Calculated properties

compound & space group & system & method & remark & maximum zone-center phonon frequency (no LO-TO splitting) [cm^-1] & experiment \\
\hline
Sr2HfTiO6 & I4/m & - & MACE-MPA-0+D3(BJ) (machine-learned potential) & without LO-TO splitting & 815 & - \\
NbRu2Al & P4/mmm & +6.75% shear strain between [110] and [001] & DFT (LDA) & without LO-TO splitting & 383 & - \\
Co$_2$FeMg & Fm$\bar{3}$m & - & DFT-PBE & without LO-TO splitting & 354 & - \\
VN & Fm$\bar{3}$m & at a pressure of 9 GPa & DFT-PBEsol & without LO-TO splitting & 424 & - \\
In$_4$SbP$_3$ & P$\bar{4}$3m & +2.4% biaxial strain in (001), no Poisson relaxation & GFN1-xTB (tight binding) & without LO-TO splitting & 296 & - \\
Pt$_2$NCl & P$\bar{4}$m2 & biaxially strained by +0.8% in the (001) plane & PET-OMat-S (machine-learned potential) & without LO-TO splitting & 706 & - \\
AgW & Pm-3m & - & SevenNet-l3i5 (machine-learned potential) & without LO-TO splitting & 154 & - \\
half-Heusler NiMnSb & F-43m & - & AM05 & without LO-TO splitting & 243 & - \\
Hg$_2$Zn$_4$Se$_3$Te$_3$ & P3m1 & - & SevenNet-l3i5 (machine-learned potential) & without LO-TO splitting & 192 & - \\
Zn5Se4Te & Imm2 & - & optB88-vdW & without LO-TO splitting & 220 & - \\
NbReS$_4$ & - & 2D sheet, ε$_{biax}$ = +4.8% in plane & DFT-PBEsol & without LO-TO splitting & 423 & - \\
zinc-blende CdTe & - & biaxially strained by -0.5% in the (110) plane & Stillinger-Weber (force field) & without LO-TO splitting & 171 & unstrained CdTe (F-43m): highest zone-centre phonon 141 cm⁻¹ (Raman scattering) \\
GaAlBi$_2$ & P$\bar{4}$m2 & uniaxially strained by +2% along [001] & PET-OMat-S+D3(BJ) (machine-learned potential) & without LO-TO splitting & 292 & - \\
MnFeCo$_2$Ni$_4$ & Pmm2 & - & MEAM (force field) & without LO-TO splitting & 305 & - \\
Sn$_2$CGe & P$\bar{4}$m2 & - & PET-OMAD-S (machine-learned potential) & without LO-TO splitting & 487 & - \\
osbornite (TiN) & - & ε = -3.6% along [111], all other strain components zero & SevenNet-0 (machine-learned potential) & without LO-TO splitting & 549 & - \\
BaPCl & I4mm & - & optB88-vdW & without LO-TO splitting & 318 & - \\
HfTiNbN$_3$ & P3m1 & - & optB88-vdW & without LO-TO splitting & 550 & - \\
ZnSnAs$_2$ & I$\bar{4}$2d & lattice parameters set to ZnSnSb$_2$ values & DFT-PBEsol & without LO-TO splitting & 171 & - \\
LiGaSSe & I2$_1$2$_1$2$_1$ & - & SevenNet-0 (machine-learned potential) & without LO-TO splitting & 296 & - \\
Nb5P6 & P63/mcm & - & MACE-MPA-0 (machine-learned potential) & without LO-TO splitting & 326 & - \\
Li$_2$TaPO$_6$ & R$\bar{3}$ & - & PET-OMat-S (machine-learned potential) & without LO-TO splitting & 902 & - \\
ZnO & P42/mnm & at 1.5 GPa & SevenNet-l3i5 (machine-learned potential) & without LO-TO splitting & 550 & ZnO (P63mc) at ambient pressure: highest zone-centre phonon 551.7 cm⁻¹ (single crystal, 10 K, inelastic neutron scattering) \\
ZnHgTe$_2$ & R3m & - & DFT (LDA) & without LO-TO splitting & 182 & - \\
RhCoAl4 & P4/mmm & - & DFT (LDA) & without LO-TO splitting & 418 & - \\
TaNbC2 & P3m1 & - & PET-OMAD-S (machine-learned potential) & without LO-TO splitting & 686 & - \\
Nb$_2$TiC$_3$ & P$\bar{3}$m1 & - & PET-MAD-S 1.6 (machine-learned potential) & without LO-TO splitting & 585 & - \\
WMoN2 & P-3m1 & - & DFT-PBE & without LO-TO splitting & 600 & - \\
MoTe$_2$ & - & 2D sheet, ε$_{biax}$ = +2.4% in plane & PET-OMat-S (machine-learned potential) & without LO-TO splitting & 284 & - \\
ZrSiO4 & I41/amd & -4.5% uniaxial strain along [110] & DFT-PBE & without LO-TO splitting & 981 & unstrained ZrSiO4 (zircon, tetragonal, I41/amd): highest zone-centre phonon 1008 cm⁻¹ (Raman spectroscopy) \\
fluorite-type SrCl$_2$ & - & - & DFT-PBE & without LO-TO splitting & 171 & - \\
ZnGeN$_2$ & P3m1 & - & vdW-DF-cx & without LO-TO splitting & 752 & ZnGeN2 (Pna21): highest zone-centre phonon 785.9 cm⁻¹ (single crystal, polarized micro-Raman) \\